Simulation summary

DFT-PBE run on ordered Hf0.5Ti0.5N (P4/nmm, #129), (100) surface, 4.7 Å slab finished: density of states within about 0.2 eV of the Fermi energy = 0.508 states/eV per atom
DFT (LDA) run on NbSe2 (P63/mmc, #194), sheet, 2L finished: electron work function = 5.81 eV; vs experimental value: NbSe2 (P63/mmc): work function = 5.9 eV
DFT-PBEsol run on Ba3GaN3 (P63/m, #176), (0001) surface, 14.2 Å slab finished: specific surface energy = 0.42 J/m²
DFT-PBEsol run on CaLaCd2 (Fm-3m), (110) surface, 5.4 Å film finished: average nearest-neighbor distance ⟨d_NN⟩ = 3.184 angstrom, separation of the film's two opposite outermost atomic planes = 3.378 angstrom, closest atom–atom distance = 3.109 angstrom
DFT-r2SCAN run on FeB (Cmcm, #63), (001) surface, 4.4 Å slab finished: net magnetization = 0.95 μ_B/atom
PBE+D3(BJ) run on SnTaVS6 (P312), sheet, 1 layer finished: net magnetization = 0.15 μ_B/atom
DFT-PBEsol run on Ag2CuSn (P21/m, #11) finished: density of states within about 0.2 eV of the Fermi energy = 0.247 states/eV per atom
DFT (LDA) run on MoSeTe (P63mc), sheet, 3 layers (remark: doubtful) finished: electron affinity (EA) = 5.50 eV
HSE06@PBE run on Sr3As4 (Fdd2, #43), (010) surface, 13.3 Å slab finished: calculated band gap = 1.19 eV
DFT-PBE run on CaPd2Ge2 (I4/mmm, #139), Sn_Ge center, substituted fraction x = 1/10 finished: energy of substitution = 0.24 eV
DFT-r2SCAN run on GeSSe (P-3m1, #164), neutral V_S center, supercell size: 54 atoms finished: density of states within about 0.4 eV of the Fermi energy = 0.204 states/eV per atom
DFT-PBE run on MgCdO2 (P4/mmm) finished: cell parameter a = 3.231 angstrom, c-axis lattice parameter = 4.569 angstrom, mass density = 5.873 g/cm^3, average nearest-neighbor distance ⟨d_NN⟩ = 2.285 angstrom, closest atom–atom distance = 2.285 angstrom
DFT-PBEsol run on Zr3Ge3N8 (R-3m, #166), Nb_Zr center (4-fold site), dopant: Nb, 16.7% finished: cell parameter a = 6.066 angstrom, c-axis lattice parameter = 15.48 angstrom, ⟨d_NN⟩ (dopant site, 4-fold coordination) = 1.975 angstrom, atomic volume change ΔΩ/Ω_0 = -0.577 %
DFT-PBEsol run on MgSiO3 (R3c, #161) finished: calculated minimum direct band gap = 5.015 eV; vs experimental value: MgSiO3 (enstatite, Pbca): band gap = 8.8 eV (300 K, normal-incidence specular reflectance)
rSCAN run on Ir3Te2Se4 (Cm, #8) finished: density of states within about 0.4 eV of the Fermi energy = 0.218 states/eV per atom
MACE-MPA-0 (machine-learned potential) run on TaS2 (R-3m), sheet, 1 layer (remark: doubtful: it includes the strain energy of another functional's geometry) finished: E_form = -1.03 eV atom⁻¹